First-principles data

compound	space group	functional	result	observed
ordered K3AuI1.5Cl0.5	C2/m	r²SCAN+rVV10	Cl 3p PDOS per atom integrated over occupied states 5.8; VBM-referenced center of mass of the occupied Cl 3p partial DOS -1.99 eV	-
Cu2Sc2Ge4O13	P2_1/m	r²SCAN shifted to the HSE06 gap	real part of the refractive index for E ∥ a at 589 nm 1.77; real part of the refractive index for E ∥ b at 589 nm 1.77; index of refraction at 589 nm for light polarized perpendicular to the ab-plane 1.86	-
Ca2Au3Ga	Fmmm	r²SCAN	nearest-neighbour bond length d(Au–Ga) 2.54 Å; nearest-neighbour bond length d(Ca–Au) 3.16 Å	-
SrCaGe	P-62m	HSE	theoretical E_g (direct) 0.21 eV; theoretical band gap with SOC 0.20 eV; theoretical smallest direct gap including spin–orbit coupling (SOC) 0.20 eV	-
Ca3Mg2Cu2P4	P-3m1	r²SCAN	single-crystal elastic constant C11 160 GPa; single-crystal elastic constant C12 45.1 GPa; single-crystal elastic constant C13 32.8 GPa; single-crystal elastic constant C33 109 GPa; single-crystal elastic constant C44 47.5 GPa; single-crystal elastic constant C14 1.1 GPa	-
Fe3Al	I4/mmm	r²SCAN	bulk modulus B_0 153 GPa	Fe3Al (Fm-3m): bulk modulus = 147 GPa (sound velocities)
Mg6Pd5Zn	Immm	r²SCAN	single-crystal elastic constant C44 58.8 GPa; single-crystal elastic constant C55 12.1 GPa; single-crystal elastic constant C66 61.0 GPa	-
SrMn(CO3)2	R-3	r²SCAN+U	formation energy -2.18 eV/atom	-